Calculations on Y2Mn3FeSi4 (space group P-4m2, No. 115) with PBEsol yield a DOS within ~0.4 eV of E_F of 0.625 states/eV per atom, a spin polarization around the Fermi energy of -17.87 % and a maximum site-projected spin moment of 1.944 μ_B. Calculations on a (001) film of CaLaSi2 (about 13 Å thick (on the ordered crystal's own axes), with Ge for the outermost Si) with HSE06 yield a work function φ of 3.74 eV. With HSE06, we obtain for the (100) surface of LaNi2SbN (space group Cmcm) (5.6 Å film) a work function φ of 4.11 eV. With HSE06, we obtain for Mn substituting for Ge (site 1 of 2) in Pd2Ge (space group P31m) (1 in 9) a substitution energy E_sub of 1.28 eV. Calculations on Cs3KNa2P3H3 (space group R3, No. 146) with PBEsol yield a B_0 of 14 GPa. With HSE06, we obtain for the ZrTaC2 (100) surface (space group P4/nmm, No. 129) (8.0 Å thick film) (remark: doubtful: it includes the strain energy of another functional's geometry) a γ_surf of 3.43 J/m^2. Calculations on chlorine incorporated on the selenium sublattice (site 3 of 3) in ZrSn2Se6 (space group P-3m1, No. 164) (1/24 substitution) with LDA yield a substitution energy E_sub of -1.01 eV. Calculations on SrBi2S6 (space group P-31m, No. 162) with HSE06 yield an atomic volume of 28.0 Å3/atom. With PBEsol, we obtain for ordered Ga0.5Al0.5As0.125P0.125Sb0.75 (space group Cm, No. 8) a formation energy of -0.12 eV per atom. With r²SCAN, we obtain for a neutral carbon self-interstitial in ordered Ta0.5Nb1.5CN (space group P-6m2, No. 187) (supercell of 32 atoms) a maximum atomic displacement in the host lattice of 0.374 Å. Calculations on Cr (space group Im-3m, No. 229) with PBEsol yield an atomic volume of 11.1 Å3/atom. When it is measured, the volume is 11.99 Å³/atom (diffraction). With HISS, we obtain for a (010) film of SiS2 (about 12 Å thick, with O for the outermost S) an ionisation energy of 8.17 eV.